Computed values

formula	space group	system	experiment	method	remark	result
Ni<sub>3</sub>In<sub>2</sub>Ga	P-6m2, hexagonal	-	-	PBEsol	-	energy of formation -0.27 eV/atom
RaSiO<sub>3</sub>	P-1, triclinic	-	-	r2SCAN	-	Debye mean of the sound speeds 2.11 km/s; highest sound speed in any direction 4.55 km/s; lowest sound speed in any direction 1.32 km/s; acoustic impedance of a polycrystal 22.9 MRayl; least lattice thermal conductivity at 300 K by Cahill's model 0.61 W/(m K)
MoZnGa2	I4/mmm	-	-	OFR2	-	volume 14.4 Å³/atom
TlScS2	P63/mmc	-	-	r2SCAN	-	net moment 0.00 μB/atom
SrLaAlGeO6	F-43m	(211) surface	-	r2SCAN	-	surface energy 1.43 J/m2
Mn<sub>3</sub>Co<sub>3</sub>Ge<sub>2</sub>P	P-62m, hexagonal	-	-	r2SCAN	-	shear modulus 89 GPa; Young's modulus 226 GPa
ordered Hg<sub>0.25</sub>Cd<sub>0.75</sub>Se	P-43m, cubic	-	-	r²SCAN+rVV10	-	energy of formation -0.60 eV/atom
Be<sub>3</sub>MnSe<sub>4</sub>	I-42m, tetragonal	-	-	r2SCAN	-	energy of formation -0.89 eV/atom
ordered Zr<sub>0.5</sub>Ti<sub>0.5</sub>O<sub>2</sub>	Pc, monoclinic	-	Zr0.5Ti0.5O2 (columbite-type (alpha-PbO2), disordered cations, Pbcn): bulk modulus = 144 GPa (ceramic, 300 K, high-pressure x-ray diffraction)	r²SCAN+rVV10	-	bulk modulus 212 GPa
Cs<sub>2</sub>LiTaO<sub>4</sub>	Pca2<sub>1</sub>, orthorhombic	(101) surface	-	r2SCAN	perhaps lowered by a distortion	surface energy 0.25 J/m2
NaAg<sub>3</sub>Sc<sub>4</sub>S<sub>8</sub>	R-3m, rhombohedral	-	-	r2SCAN	-	energy of formation -1.55 eV/atom
ScHf<sub>2</sub>Ti<sub>3</sub>CuTe<sub>2</sub>	Amm2, orthorhombic	-	-	r²SCAN+rVV10	-	bulk modulus 120 GPa